First-principles data

Calculations on Ta3Pd (Pm-3n) with MACE-MPA-0 (machine-learned potential) yield a polycrystalline longitudinal sound velocity of 4.425 km s⁻¹, an aggregate shear-wave velocity VS of 2.141 km s⁻¹ and a Debye temperature (elastic) of 278.4 K. Calculations on half-Heusler NiLuSb with PET-OMAD-S (machine-learned potential) yield a polycrystalline longitudinal sound velocity of 4.259 km s⁻¹, an aggregate shear-wave velocity VS of 2.341 km s⁻¹ and a Debye temperature (elastic) of 286.8 K. Measurements on NiLuSb (F-43m) find a longitudinal speed of sound of 4.5 km/s (polycrystal, 295 K, ultrasonic pulse measurement) and a transverse speed of sound of 2.585 km/s (polycrystal, 295 K, ultrasonic pulse measurement). With PBEsol, we obtain for monoclinic Ga2B2N2SbAs (Cm, #8) a polycrystalline longitudinal sound velocity of 6.286 km s⁻¹, an aggregate shear-wave velocity VS of 3.673 km s⁻¹ and a Debye temperature (elastic) of 505.8 K. With PBEsol, we obtain for cubic InAuYLi (F-43m, #216) a polycrystalline longitudinal sound velocity of 4.099 km s⁻¹, an aggregate shear-wave velocity VS of 2.327 km s⁻¹ and a Debye temperature (elastic) of 287.1 K. Calculations on CrVCoSi (F-43m) with r2SCAN yield a polycrystalline longitudinal sound velocity of 7.892 km s⁻¹, an aggregate shear-wave velocity VS of 4.437 km s⁻¹ and a Debye temperature (elastic) of 656.3 K. Calculations on ScAlRu2 (Fm-3m) with PBEsol yield a polycrystalline longitudinal sound velocity of 6.037 km s⁻¹, an aggregate shear-wave velocity VS of 3.135 km s⁻¹ and a Debye temperature (elastic) of 428.4 K. Calculations on cubic Sr6Si2N (Fm-3m, #225) with PET-OMAD-S (machine-learned potential) yield a polycrystalline longitudinal sound velocity of 4.239 km s⁻¹, an aggregate shear-wave velocity VS of 2.700 km s⁻¹ and a Debye temperature (elastic) of 286.4 K. With MACE-MPA-0 (machine-learned potential), we obtain for Pt4InGa3Ge4 (P-43m) a polycrystalline longitudinal sound velocity of 3.506 km s⁻¹, an aggregate shear-wave velocity VS of 1.440 km s⁻¹ and a Debye temperature (elastic) of 182.5 K. Calculations on tetragonal W3Nb (P4/mmm, #123) with r2SCAN yield a polycrystalline longitudinal sound velocity of 5.245 km s⁻¹, an aggregate shear-wave velocity VS of 2.770 km s⁻¹ and a Debye temperature (elastic) of 363.1 K. Calculations on A15 V3Au (Pm-3n) with PET-OMAD-S (machine-learned potential) yield a polycrystalline longitudinal sound velocity of 5.250 km s⁻¹, an aggregate shear-wave velocity VS of 2.585 km s⁻¹ and a Debye temperature (elastic) of 359.6 K. With SevenNet-0 (machine-learned potential), we obtain for cubic Mo4NbTi (F-43m, #216) a polycrystalline longitudinal sound velocity of 5.080 km s⁻¹, an aggregate shear-wave velocity VS of 1.740 km s⁻¹ and a Debye temperature (elastic) of 227.6 K. With PBEsol, we obtain for BaSr2Cu3O6 (C2/m) a polycrystalline longitudinal sound velocity of 5.809 km s⁻¹, an aggregate shear-wave velocity VS of 3.289 km s⁻¹ and a Debye temperature (elastic) of 456.6 K. With PBEsol, we obtain for monoclinic MgBaTeSe (Pm, #6) a polycrystalline longitudinal sound velocity of 3.625 km s⁻¹, an aggregate shear-wave velocity VS of 1.939 km s⁻¹ and a Debye temperature (elastic) of 207.8 K. Calculations on cubic Al3CdN (Pm-3m, #221) with MACE-MPA-0 (machine-learned potential) (remark: doubtful: the cell is unstable against strain in DFT) yield a polycrystalline longitudinal sound velocity of 6.991 km s⁻¹, an aggregate shear-wave velocity VS of 3.446 km s⁻¹ and a Debye temperature (elastic) of 488.3 K. Calculations on monoclinic Pt4Si3Ge (Pm, #6) with PBEsol yield a polycrystalline longitudinal sound velocity of 4.672 km s⁻¹, an aggregate shear-wave velocity VS of 2.332 km s⁻¹ and a Debye temperature (elastic) of 314.3 K. With PET-OMAD-S (machine-learned potential), we obtain for cubic Al6CuRu (Fm-3m, #225) a polycrystalline longitudinal sound velocity of 6.240 km s⁻¹, an aggregate shear-wave velocity VS of 2.990 km s⁻¹ and a Debye temperature (elastic) of 413.0 K. Calculations on monoclinic Zn4CuAg (C2/m, #12) with PBEsol yield a polycrystalline longitudinal sound velocity of 4.260 km s⁻¹, an aggregate shear-wave velocity VS of 1.917 km s⁻¹ and a Debye temperature (elastic) of 268.5 K. Calculations on orthorhombic Al5PAs2Sb2 (Imm2, #44) with HSE12s yield a polycrystalline longitudinal sound velocity of 5.779 km s⁻¹, an aggregate shear-wave velocity VS of 3.312 km s⁻¹ and a Debye temperature (elastic) of 375.9 K. With PET-OMAD-S (machine-learned potential), we obtain for LaZr3N4 (Pm-3m) a polycrystalline longitudinal sound velocity of 6.728 km s⁻¹, an aggregate shear-wave velocity VS of 3.671 km s⁻¹ and a Debye temperature (elastic) of 514.5 K. With MACE-MPA-0 (machine-learned potential), we obtain for cubic GaY3O (Pm-3m, #221) a polycrystalline longitudinal sound velocity of 4.996 km s⁻¹, an aggregate shear-wave velocity VS of 2.819 km s⁻¹ and a Debye temperature (elastic) of 338.7 K. Calculations on orthorhombic CuNiCaLa (Amm2, #38) with PBEsol yield a polycrystalline longitudinal sound velocity of 3.713 km s⁻¹, an aggregate shear-wave velocity VS of 1.896 km s⁻¹ and a Debye temperature (elastic) of 224.9 K. With PBEsol, we obtain for rhombohedral Bi2Zn3Ca3SbH3 (R3, #146) a polycrystalline longitudinal sound velocity of 3.780 km s⁻¹, an aggregate shear-wave velocity VS of 2.196 km s⁻¹ and a Debye temperature (elastic) of 268.9 K. With PET-OMat-S (machine-learned potential), we obtain for cubic SnCuHf (F-43m, #216) a polycrystalline longitudinal sound velocity of 4.128 km s⁻¹, an aggregate shear-wave velocity VS of 2.263 km s⁻¹ and a Debye temperature (elastic) of 277.6 K. With PBEsol, we obtain for monoclinic ZrHfN2Se (C2/m, #12) a polycrystalline longitudinal sound velocity of 5.729 km s⁻¹, an aggregate shear-wave velocity VS of 3.165 km s⁻¹ and a Debye temperature (elastic) of 427.3 K. Calculations on CsCl-type CsI (Pm-3m) (at 0.5 GPa) with PET-OMAD-S (machine-learned potential) yield a polycrystalline longitudinal sound velocity of 2.354 km s⁻¹, an aggregate shear-wave velocity VS of 1.356 km s⁻¹ and a Debye temperature (elastic) of 127.0 K. In experiments on CsI (CsCl structure, Pm-3m) at ambient pressure, the transverse speed of sound is 1.267 km/s (polycrystal, derived from elastic constants and density, VRH average). In experiments on CsI (CsCl type, Pm-3m) at ambient pressure, the longitudinal speed of sound is 2.225 km/s (286 K, Hill average of single-crystal elastic constants, ultrasonic pulse). In experiments on CsI (Pm-3m) at ambient pressure, the Debye temperature is 102 K. With r2SCAN, we obtain for monoclinic Cu2Y2Te3S (Cm, #8) a polycrystalline longitudinal sound velocity of 4.125 km s⁻¹, an aggregate shear-wave velocity VS of 2.294 km s⁻¹ and a Debye temperature (elastic) of 257.5 K. With r2SCAN, we obtain for rhombohedral Ga3GdO6 (R3, #146) a polycrystalline longitudinal sound velocity of 6.290 km s⁻¹, an aggregate shear-wave velocity VS of 3.212 km s⁻¹ and a Debye temperature (elastic) of 486.1 K. With PBEsol, we obtain for Ga5NP3As (Imm2) a polycrystalline longitudinal sound velocity of 5.886 km s⁻¹, an aggregate shear-wave velocity VS of 3.374 km s⁻¹ and a Debye temperature (elastic) of 421.8 K. Calculations on orthorhombic Sc3Se2S (Cmcm, #63) with PBEsol yield a polycrystalline longitudinal sound velocity of 5.997 km s⁻¹, an aggregate shear-wave velocity VS of 3.440 km s⁻¹ and a Debye temperature (elastic) of 426.2 K. Calculations on cubic AuMoTi2 (Fm-3m, #225) with MACE-MPA-0 (machine-learned potential) yield a polycrystalline longitudinal sound velocity of 5.114 km s⁻¹, an aggregate shear-wave velocity VS of 2.290 km s⁻¹ and a Debye temperature (elastic) of 304.2 K. Calculations on In2AlGaS4 (Cm) with PBEsol yield a polycrystalline longitudinal sound velocity of 3.967 km s⁻¹, an aggregate shear-wave velocity VS of 2.310 km s⁻¹ and a Debye temperature (elastic) of 268.0 K. With PET-OMAD-S+D3(BJ) (machine-learned potential), we obtain for cubic SnRhTiLi (F-43m, #216) a polycrystalline longitudinal sound velocity of 5.370 km s⁻¹, an aggregate shear-wave velocity VS of 2.803 km s⁻¹ and a Debye temperature (elastic) of 383.0 K.